Cu₃Pt₄ (space group I4/mmm, No. 139) by PET-MAD-S 1.6 (machine-learned potential) => volume 13.8 Å³/atom
ZrS₂I₂ (space group P1̄, No. 2), (001) in-plane biaxial strain of +1.5% by SevenNet-0+D3(BJ) (machine-learned potential) => volume 29.3 Å³/atom
CoMnTi₆ (space group I4/mmm, No. 139), pressure: 4.5 GPa by r2SCAN => volume 14.6 Å³/atom
Ti5Ga3 (space group Cmmm) by LDA => volume 15.0 Å³/atom; vs lab value: Ti5Ga3 (P63/mcm): volume 16.55 Å³/atom (diffraction)